First-principles data

## TlRbBr$_3$ (P2$_1$/c)
hybrid DFT (HSE06) results
computed minimum vertical gap between the valence and conduction bands: 1.91 eV

## CdCaClF$_3$ (R3m)
hybrid DFT (HSE06) results
computed minimum vertical gap between the valence and conduction bands: 5.48 eV

## CuZn2GaSe4 (P-42c)
hybrid DFT (HSE06) results
computed minimum vertical gap between the valence and conduction bands: 1.62 eV

## TlHgCl2 (I4/mmm)
hybrid DFT (HSE06) results
computed minimum vertical gap between the valence and conduction bands: 3.27 eV

## NbMnO$_4$ (I4$_1$md)
DFT (r2SCAN) results
computed minimum vertical gap between the valence and conduction bands: 1.13 eV

## FeMnSiO$_4$ (Cmc2$_1$)
r2SCAN+U results
computed minimum vertical gap between the valence and conduction bands: 2.60 eV

## Rb3LiBe4As4 (Cm)
hybrid DFT (HSE06) results
computed minimum vertical gap between the valence and conduction bands: 2.28 eV

## LuBiGeWO$_8$ (I$\bar{4}$)
hybrid DFT (HSE06) results
computed minimum vertical gap between the valence and conduction bands: 3.83 eV
bandgap calculated with spin–orbit coupling (SOC): 3.36 eV
calculated density: 8.71 g cm⁻³
E$_{compound}$ − E$_{competing}$ phases: 56 meV atom⁻¹

## CaN$_2$ (I4/mmm)
hybrid DFT (HSE06) results
computed minimum vertical gap between the valence and conduction bands: 1.58 eV

## AcCeF$_6$ (P2$_1$/m)
DFT (PBEsol) results
computed minimum vertical gap between the valence and conduction bands: 0.15 eV

## MnF$_2$ (P$\bar{3}$1m)
DFT (r2SCAN) results
computed minimum vertical gap between the valence and conduction bands: 3.09 eV
experimental value: MnF2 (rutile, P42/mnm): band gap 9.0 eV

## Ba2Er2Se3S2 (Cmc21)
DFT (PBE) results
remark: 4f levels left out
computed minimum vertical gap between the valence and conduction bands: 1.96 eV

## FeAg$_2$Li$_3$Cl$_8$ (C2/m)
r2SCAN+U results
computed minimum vertical gap between the valence and conduction bands: 1.33 eV

## CdSr$_2$As$_2$ (Cmc2$_1$)
hybrid DFT (HSE06) results
computed minimum vertical gap between the valence and conduction bands: 1.19 eV
calculated density: 5.00 g cm⁻³
E$_{compound}$ − E$_{competing}$ phases: -76 meV atom⁻¹

## AlMgNaN$_2$ (P2/m)
r2SCANh results
computed minimum vertical gap between the valence and conduction bands: 3.33 eV
calculated density: 2.82 g cm⁻³
E$_{compound}$ − E$_{competing}$ phases: 38 meV atom⁻¹

## Hg2GeSe4 (I-4)
r2SCAN+rVV10 results
computed minimum vertical gap between the valence and conduction bands: 0.77 eV
experimental value: band gap 1.17 eV (powder, UV-vis diffuse reflectance)

## BPO4 (Cc)
PBE0 results
computed minimum vertical gap between the valence and conduction bands: 9.94 eV
calculated density: 2.68 g cm⁻³
E$_{compound}$ − E$_{competing}$ phases: 8 meV atom⁻¹
experimental value: BPO4 (tetragonal, I-4): density 2.807 g/cm³ (X-ray density, hydrothermally grown)

## PdCs$_2$Br$_2$Cl$_3$ (P4/mmm)
HSEsol results
computed minimum vertical gap between the valence and conduction bands: 1.69 eV
calculated density: 3.88 g cm⁻³
E$_{compound}$ − E$_{competing}$ phases: 7 meV atom⁻¹

## AuRbCl$_3$ (C2/m)
hybrid DFT (HSE06) results
computed minimum vertical gap between the valence and conduction bands: 0.98 eV
bandgap calculated with spin–orbit coupling (SOC): 0.87 eV

## Bi$_4$Mg$_3$Li$_6$ (R3m)
hybrid DFT (HSE06) results
computed minimum vertical gap between the valence and conduction bands: 0.55 eV

## NaSiH$_3$ (Pnma)
DFT (PBE) results
computed minimum vertical gap between the valence and conduction bands: 2.02 eV

## GaFeNa$_2$O$_4$ (R$\bar{3}$m)
r2SCAN+U results
computed minimum vertical gap between the valence and conduction bands: 2.88 eV

## AuYS$_2$ (R$\bar{3}$m)
hybrid DFT (HSE06) results
computed minimum vertical gap between the valence and conduction bands: 2.60 eV

## Lu$_3$SeI$_7$ (P3m1)
hybrid DFT (HSE06) results
computed minimum vertical gap between the valence and conduction bands: 3.41 eV